* m-Li2ZrO3: DFT-HSE06 cell volume per atom 10.1 A^3/atom
* thio-LISICON Li4GeS4: DFT-PBE cell volume per atom 19.0 A^3/atom [experiment: volume = 18.59 Å³/atom (diffraction)]
* C15 HoRh2: optB88-vdW cell volume per atom 17.6 A^3/atom [experiment: volume = 17.06 Å³/atom (diffraction)]
* cubic Cr3Ir (Pm-3n, no. 223): HSE06+D3 cell volume per atom 13.6 A^3/atom [experiment: volume = 12.71 Å³/atom (diffraction)]
* rock salt TiC (Fm-3m, no. 225): r²SCAN-L cell volume per atom 10.1 A^3/atom [experiment: volume = 10.13 Å³/atom (diffraction)]
* orthorhombic Cs2CdGe3S8 (P212121, no. 19): revTPSS cell volume per atom 31.3 A^3/atom [experiment: volume = 28.32 Å³/atom (293 K, diffraction)]
* MnPd (Pm-3m): MS2 cell volume per atom 14.3 A^3/atom [experiment: volume = 15.63 Å³/atom (diffraction)]
* wurtzite GaN (P63mc, no. 186): PBE+D3 cell volume per atom 11.5 A^3/atom [experiment: volume = 11.52 Å³/atom (diffraction)]
* monoclinic TaPt3 (P21/m, no. 11): rVV10 cell volume per atom 16.4 A^3/atom [experiment: volume = 15.35 Å³/atom (diffraction)]
* KB6 (Pm-3m): RPBE cell volume per atom 11.0 A^3/atom
* NaCl-type YbP: revTPSS cell volume per atom 21.4 A^3/atom [experiment: volume = 21.39 Å³/atom (diffraction)]
* orthorhombic BaSn2S5 (Pccn, no. 56): rVV10 cell volume per atom 26.1 A^3/atom [experiment: volume = 25.21 Å³/atom (293 K, diffraction)]
* zincospiroffite (Zn2Te3O8): PBE+D3 cell volume per atom 14.8 A^3/atom [experiment: volume = 14.82 Å³/atom (diffraction)]
* EuRu4Sb12 (Im-3): RPBE cell volume per atom 24.9 A^3/atom
* rock salt BaO: BEEF-vdW cell volume per atom 22.0 A^3/atom
* CeRhAs (Pnma): DFT-HSE06 cell volume per atom 21.3 A^3/atom [experiment: volume = 19.92 Å³/atom (diffraction)]